Lattice thermal conductivity at 300 K, by material and method

### BaSe3 (P-421m)
| source | value | notes |
|---|---|---|
| PET-OMat-S+D3(BJ) (machine-learned potential) | 0.975 W/(m K) | calculated |
| r2SCAN | 1.024 W/(m K) | calculated |
| r2SCAN+rVV10 | 1.3 W/(m K) | calculated |
| PBEsol | 1.142 W/(m K) | calculated |
| Boltzmann equation in r2SCAN | 1.02 W/(m K) | calculated |
| experiment | 1.07 W/(m K) | thermal conductivity, polycrystal, 295 K, total thermal conductivity of a semiconductor |

### BiCuS2 (Pnma)
| source | value | notes |
|---|---|---|
| Boltzmann equation in r2SCAN+rVV10 | 3.01 W/(m K) | calculated |
| PET-OMat-S+D3(BJ) (machine-learned potential) | 2.779 W/(m K) | calculated |
| r2SCAN | 2.773 W/(m K) | calculated |
| PBEsol | 2.711 W/(m K) | calculated |
| r2SCAN+rVV10 | 2.9 W/(m K) | calculated |
| experiment | 0.5 W/(m K) | thermal conductivity, 300 K |

### BiSiTe3 (R-3)
| source | value | notes |
|---|---|---|
| r2SCAN+rVV10 | 2.1 W/(m K) | calculated |
| Boltzmann equation in r2SCAN+rVV10 | 2.09 W/(m K) | calculated |
| experiment | 0.84 W/(m K) | thermal conductivity, single crystal, 320 K, less the electrons' part |
| experiment | 1.01 W/(m K) | thermal conductivity, polycrystal, 310 K, less the electrons' part |
| experiment | 0.85 W/(m K) | thermal conductivity, polycrystal, 310 K, less the electrons' part |

### Hf3Ni3Sb4 (I-43d)
| source | value | notes |
|---|---|---|
| Boltzmann equation in r2SCAN | 2.72 W/(m K) | calculated |
| Boltzmann equation in the hybrid HSE06 | 3.3 W/(m K) | calculated |
| Boltzmann equation in the hybrid HSE06, by the Boltzmann equation in HSE06 | 3.13 W/(m K) | calculated |
| experiment | 2.7 W/(m K) | thermal conductivity, polycrystal, 295 K, measured total thermal conductivity |

### chalcopyrite ZnSiAs2
| source | value | notes |
|---|---|---|
| PET-MAD-S 1.6 (machine-learned potential) | 24.14 W/(m K) | calculated |
| Boltzmann equation in r2SCAN+rVV10 | 22.78 W/(m K) | calculated |
| r2SCAN | 21.8 W/(m K) | calculated |
| Boltzmann equation in the hybrid HSE06 | 21.06 W/(m K) | calculated |
| PBEsol | 19.34 W/(m K) | calculated |
| experiment | 14 W/(m K) | thermal conductivity, 298 K |

### Nb3B2 (P4/mbm)
| source | value | notes |
|---|---|---|
| r2SCAN | 150 W/(m K) | calculated |
| experiment | 12 W/(m K) | thermal conductivity, 300 K |

### cubic Y2O3
| source | value | notes |
|---|---|---|
| Boltzmann equation in r2SCAN | 13.2 W/(m K) | calculated |
| Boltzmann equation in PBEsol | 12.58 W/(m K) | calculated |
| Boltzmann equation in the hybrid HSE06 | 12.9 W/(m K) | calculated |
| Boltzmann equation in the hybrid HSE06, by the Boltzmann equation in HSE06 | 12.93 W/(m K) | calculated |
| r2SCAN | 13 W/(m K) | calculated |
| experiment | 13.5 W/(m K) | thermal conductivity, approximate value |

### Ba3SiO (Pnma)
| source | value | notes |
|---|---|---|
| r2SCAN+rVV10 | 1.5 W/(m K) | calculated |
| Boltzmann equation in PET-MAD, on a structure that the potential relaxed and DFT didn't, by the Boltzmann equation in a learned potential | 1.29 W/(m K) | calculated |
| Boltzmann equation in r2SCAN+rVV10 | 1.47 W/(m K) | calculated |
| Slack's formula on r2SCAN+rVV10's elastic constants | 1.9 W/(m K) | calculated |
| Boltzmann equation in r2SCAN | 1.38 W/(m K) | calculated |
| experiment | 1 W/(m K) | thermal conductivity, polycrystal, 87% dense, 300 K, less the electrons' part, laser flash |

### α-ZnP2
| source | value | notes |
|---|---|---|
| r2SCAN | 20 W/(m K) | calculated |
| Boltzmann equation in r2SCAN | 19.63 W/(m K) | calculated |
| experiment | 14 W/(m K) | thermal conductivity, single crystal, 300 K |

### Ti2AlC MAX phase (P63/mmc)
| source | value | notes |
|---|---|---|
| r2SCAN | 30 W/(m K) | calculated |
| experiment | 33 W/(m K) | thermal conductivity, 298 K |

### C40 CrSi2
| source | value | notes |
|---|---|---|
| PBEsol | 24.75 W/(m K) | calculated |
| experiment | 6.28 W/(m K) | thermal conductivity |
| experiment | 10.6 W/(m K) | thermal conductivity, 293 K |
| experiment | 6 W/(m K) | thermal conductivity, ceramic, 298 K, pressed and sintered |

### Bi2O2Se (I4/mmm)
| source | value | notes |
|---|---|---|
| PET-OMAD-S (machine-learned potential) | 2.438 W/(m K) | calculated |
| PET-MAD-S 1.6 (machine-learned potential) | 2.108 W/(m K) | calculated |
| r2SCAN | 1.641 W/(m K) | calculated |
| PBEsol | 2.644 W/(m K) | calculated |
| experiment | 1 W/(m K) | thermal conductivity, polycrystal, 295 K, measured total |

### hydrophilite (CaCl2)
| source | value | notes |
|---|---|---|
| Boltzmann equation in PET-OMAD (on a structure that the potential relaxed and DFT didn't), by the Boltzmann equation in a learned potential | 1.6 W/(m K) | calculated |
| Boltzmann equation in PET-MAD, on a structure that the potential relaxed and DFT didn't, by the Boltzmann equation in a learned potential | 2.06 W/(m K) | calculated |
| r2SCAN+rVV10 | 2.5 W/(m K) | calculated |
| Boltzmann equation in r2SCAN+rVV10 | 2.54 W/(m K) | calculated |
| experiment | 0.04 W/(cm K), or 4 W/(m K) | thermal conductivity |

### Ca3Al2Si3O12 (Ia-3d)
| source | value | notes |
|---|---|---|
| Boltzmann equation in PET-MAD, on a structure that the potential relaxed and DFT didn't, by the Boltzmann equation in a learned potential | 10.05 W/(m K) | calculated |
| experiment | 5.32 W/(m K) | thermal conductivity, grossular, normal conditions |
| experiment | 5.644 W/(m K) | thermal conductivity, grossular |
| experiment | 5.65 W/(m K) | thermal conductivity, grossular, 298 K, natural |
| experiment | 5.4 W/(m K) | thermal conductivity, grossular garnet, 298 K, average of literature measurements, mostly 20-35 C |

### hcp Re (P63/mmc)
| source | value | notes |
|---|---|---|
| r2SCAN | 55 W/(m K) | calculated |
| experiment | 47.9 W/(m K) | thermal conductivity, hcp, 300 K |

### Cu3NbS4 (P-43m)
| source | value | notes |
|---|---|---|
| Boltzmann equation in PET-MAD, on a structure that the potential relaxed and DFT didn't, by the Boltzmann equation in a learned potential | 3.67 W/(m K) | calculated |
| experiment | 2.71 W/(m K) | thermal conductivity, polycrystal, 323 K, laser flash |